Calculated properties

We ran r2SCAN0 on rutile FeF2 in P42/mnm (+0.5% uniaxial strain along [001]) and found that its magnetic moment is 0.00 μB/atom. Measurements on FeF2 (amorphous) find a saturation moment per atom of 1.3 μB (film, approximate; saturated at high field, below 21 K, magnetization).
When iron ditelluride in P-3m1 is calculated with rev-vdW-DF2, the magnetic moment is 0.33 μB/atom.
We ran PET-OMat-S (machine-learned potential) on WMoN2 in P3m1 (P3m1 order with 6% unlike pairs) and found that its elastic constant C44 is 206.4 GPa, its highest zone-centre vibration of the computed cell is 616.1 cm⁻¹ and its energy relative to the P3m1 order with 12% unlike pairs is 3.058 meV/atom.
When titanium disulphide in P-3m1 (-1.2% uniaxial strain along [1-100]) is calculated with DFT (LDA), the lowest optical phonon at the zone centre (negative if imaginary) is 198.9 cm⁻¹.
We ran rSCAN on NaLaTi2S6 in Amm2 and found that its volume is 21.7 Å³/atom.
We ran PBE0 on anatase-type tin(IV) oxide and found that its theoretical band gap is 3.98 eV. As measured, SnO2 (P42/mnm) has a band gap of 3.7 eV (n-type).
When Sr2CuO2I2 in I4/mmm (-0.8% uniaxial strain along [110]) is calculated with DFT (LDA) (remark: doubtful), the density of states within about 0.2 eV of the Fermi level is 0.194 states/eV per atom.
When 3R-WS2 in R3m (-2.25% biaxial strain in the (0001) plane) is calculated with PBE+D3(BJ), the volume is 16.8 Å³/atom. Experimentally, unstrained WS2 (R3m) has a volume of 17.74 Å³/atom (diffraction).
We ran DFT-PBE on V3Ta2Si in P63/mmc and found that its volume is 14.8 Å³/atom.
When GaSc5YN7 in Cm (+2.4% biaxial strain in the (001) plane, other dimensions held) is calculated with DFT-PBEsol (remark: doubtful: the gap is so narrow that the bands may be inverted), the electron effective mass is 0.27 m_e.
When orthorhombic zinc germanium dinitride is calculated with HSE06@PBE, the theoretical smallest direct gap is 3.168 eV. Experimentally, ZnGeN2 (Pna21) has a band gap of 3.3 eV (orthorhombic, direct).
We ran DFT-PBE on MoW3B8 in P3m1 and found that its lattice constant a is 3.017 Å, its lattice constant c is 14.04 Å, its density is 11.02 g/cm³ and its mean distance to the nearest neighbour is 1.939 Å.
When ZnCdSeS in Pmm2 (-1% biaxial strain in the (001) plane) is calculated with PBE+D4, the energy relative to the unstrained cell is 0.913 meV/atom and the mean in-plane stress, positive in tension is -0.596 GPa.
We ran GFN1-xTB (tight binding) on 3C-SiC in F-43m and found that its volume is 11.3 Å³/atom. Experimentally, SiC (F-43m) has a volume of 10.35 Å³/atom (diffraction).
We ran PW91 on TiNiCuLi in P4mm (remark: doubtful: it includes the strain energy of another functional's geometry) and found that its formation energy is -0.12 eV/atom.
When VNbTaN3 in P3m1 is calculated with DFT-PBE, the density of states within about 0.2 eV of the Fermi level is 0.127 states/eV per atom.
When NbTiO4 in Cmmm (+3% biaxial strain in the (001) plane) is calculated with DFT-r2SCAN, the density of states within about 0.2 eV of the Fermi level is 0.466 states/eV per atom, the energy relative to the unstrained cell is 23.10 meV/atom and the mean in-plane stress, positive in tension is 11.04 GPa.
When cubic BaTiO3 in Pm-3m (-2.4% biaxial strain in the (001) plane) is calculated with rigid-ion Morse (force field) (remark: without LO-TO splitting), the highest zone-center phonon is 676 cm-1. When unstrained BaTiO3 (tetragonal perovskite, P4mm) is measured, the highest zone-centre phonon is 520 cm⁻¹ (powder, 300 K, Raman spectroscopy).
We ran PET-MAD-S 1.6 (machine-learned potential) on InSc4N5 in R-3m (remark: without LO-TO splitting) and found that its highest zone-center phonon is 669 cm-1.
When lead zirconate titanate 50/50 in Fm-3m is calculated with DFT-PBE, the electron effective mass is 0.74 m_e.
When AgRbI2 in P-3m1 (at 1 GPa) is calculated with DFT-PBEsol (remark: without LO-TO splitting), the highest zone-center phonon is 106 cm-1.
When Zr2LaKO6 in P4/mmm is calculated with PBEsol+U, the volume is 13.9 Å³/atom.
We ran DFT-PBEsol on FeCoB in Ima2 and found that its longest distance from B to its first shell of neighbours is 2.139 Å.
When Au5HBr4 in I4/mmm is calculated with DFT (LDA), the theoretical band gap is 0.00 eV.
When Ga3PAsSb in P3m1 is calculated with DFT-HSE06, the theoretical band gap is 0.45 eV.
We ran DFT (LDA) on SnZrSr2O6 in P4/m and found that its theoretical smallest direct gap is 3.760 eV.
We ran DFT (LDA) on GeGa2Te4 in R-3m (+0.8% biaxial strain in the (0001) plane) and found that its density of states within about 0.2 eV of the Fermi level is 0.387 states/eV per atom and its mean in-plane stress, positive in tension is 0.679 GPa.
When Zn3Cd3MgSe7 in R3m (+3% biaxial strain in the (0001) plane) is calculated with DFT-PBEsol, the volume is 26.3 Å³/atom.
When GaInSSe in R3m is calculated with MACE-MPA-0+D3(BJ) (machine-learned potential), the elastic constant C44 is 8.31 GPa.
When rubidium iodide in Pm-3m (on the lattice of CsI) is calculated with DFT-PBE, the theoretical smallest direct gap is 3.272 eV. In experiments on unstrained RbI (Fm-3m), the optical gap is 5.7 eV (lowest absorption peak).
We ran DFT-r2SCAN on cubic gallium mononitride (+2% biaxial strain in the (001) plane) and found that its lowest optical phonon at the zone centre (negative if imaginary) is 523.3 cm⁻¹ and its mean electronic relative permittivity is 5.609. Experiment gives unstrained GaN (zinc blende, F-43m) an electronic permittivity of 5.35 (single crystal, 300 K).
We ran DFT-PBEsol on ilmenite-type manganese metastannate (+3% biaxial strain in the (0001) plane) and found that its magnetic moment is 0.00 μB/atom.